First-principles data

[DFT (PBEsol)] tantalum monocarbide (TaC) (P63/mmc), initially NiAs-type: longitudinal speed of sound in a polycrystal = 6.359 km/s, transverse speed of sound in a polycrystal = 3.641 km/s, elastic Debye temperature = 532.9 K [experimental value: TaC (rock salt, Fm-3m): Debye temperature = 590 K (powder, calorimetric, specific heat)]